First-principles data

Calculations on In4BP2Sb3 (space group R3m) with PET-OMAD-S (machine-learned potential) yield a minimum optical phonon frequency ω_min at the Γ point (imaginary modes negative) of 22.14 cm^-1.

With DFT-PBEsol, we obtain for cubic ordered VCoSi0.25Ge0.75 (space group P-43m, #215) (at 8 gigapascals) a mean atomic volume of 12.8 Å^3/atom.

With EAM (force field), we obtain for tetragonal Co2PdPt5 (space group I4/mmm, #139) (uniaxial strain ∥ [001]: +2.4%) a mean atomic volume of 14.0 Å^3/atom.

With rVV10, we obtain for monoclinic Ti3S5Se (space group Cm, #8) (remark: without LO-TO splitting) an ω_max(Γ) of 347 cm^-1.

With DFT-PBEsol, we obtain for monoclinic TaAu5 (space group C2/m, #12) (at 3 gigapascals) (remark: without LO-TO splitting) an ω_max(Γ) of 167 cm^-1.

With hybrid DFT (HSE06), we obtain for rhombohedral ordered In0.5Ga0.5YN2 (space group R3m, #160) a calculated bandgap energy of 1.72 eV.

Calculations on monoclinic Ag2CdSiSe3Te (space group Cm, #8) with DFT-PBEsol yield a calculated minimum direct energy gap of 0.240 eV.

With MS2, we obtain for tetragonal CdAl2S4 (space group P-42m, #111) (with the lattice vectors of MgAl2S4) a calculated bandgap energy of 3.12 eV. In experiments on unstrained CdAl2S4 (tetragonal, I-4), the band gap is 4.2 eV (approximate).

Calculations on monoclinic Ag2HgSnS3Te (space group Cm, #8) with DFT-PBEsol yield a mean atomic volume of 25.8 Å^3/atom.

With HSE12s+SOC, we obtain for hexagonal LuCuGa (space group P6_3/mmc, #194) a calculated bandgap energy of 0.00 eV.

With MACE-MPA-0 (machine-learned potential), we obtain for tetragonal GeTe2 (space group I4/mmm, #139) (remark: doubtful: it includes the strain energy of another functional's geometry) a ΔH_f of -0.04 eV per atom.

Calculations on orthorhombic LiNi2AsP (space group Cmcm, #63) with DFT-PBEsol yield a D_calc of 5.553 g/cm3, an average nearest-neighbour interatomic distance of 2.355 Å, a unit-cell edge length a of 5.433 Å, a unit-cell parameter b of 9.457 Å, a cell parameter along the c axis of 5.360 Å and an average nearest-neighbor distance around P (CN = 5) of 2.215 Å.

With rMGGAC, we obtain for tetragonal RbKS (space group P4/nmm, #129) an average electron effective mass of 0.36 mₑ.

With DFT (r2SCAN), we obtain for D022 TaNi3 (ε_biax = -2.4% in the (001) plane) a strain component in the direction normal to (001) of 2.404 %.

Calculations on NaCl-type BaPo with hybrid DFT (HSE06) yield a calculated bandgap energy of 2.07 eV.

With DFT-PBEsol, we obtain for MgZn3Te4 (space group Pm) a calculated minimum direct energy gap of 1.264 eV. As measured, MgZn3Te4 (alloy, F-43m) has a band gap of 2.4 eV (UV-vis-NIR transmittance).

With DFT-PBEsol, we obtain for cubic Li2TiF6 (space group Fm-3m, #225) a ΔH_f of -2.98 eV per atom.

With DFT-PBEsol, we obtain for trigonal Li2BaSe2 (space group P-3m1, #164) a Θ_D (elastic) of 267.4 K.

With DFT-PBEsol, we obtain for orthorhombic CdZrO3 (space group Pnma, #62) a modulus of rigidity (Hill average) of 72.67 GPa, a polycrystalline Young's modulus (Hill) of 191.9 GPa, a ν_VRH of 0.321, a longitudinal acoustic velocity (polycrystalline average) of 6.410 km s⁻¹ and a shear sound speed (polycrystalline) of 3.294 km s⁻¹.

With DFT (r2SCAN), we obtain for tetragonal ReInAl2 (space group I4/mmm, #139) (with the lattice vectors of MnInAl2) a DOS within ~0.2 eV of E_F of 0.618 states/eV per atom and a ⟨v_F⟩ of 3.406 10⁵ m/s.

Calculations on In4Bi2SbSe (space group I-42m) with SevenNet-0 (machine-learned potential) yield a ΔH_f of -0.14 eV per atom.

Calculations on monoclinic Sr2CaWO6 (space group C2/m, #12) with hybrid DFT (HSE06) (remark: doubtful) yield a hole effective mass m_h* harmonically averaged over directions of 2.893 mₑ.

With rev-vdW-DF2, we obtain for rhombohedral Sr2PtPd3 (space group R-3m, #166) a mean atomic volume of 20.1 Å^3/atom.

With TM, we obtain for hexagonal MgRh5 (space group P-62m, #189) a ΔH_f of -0.07 eV per atom.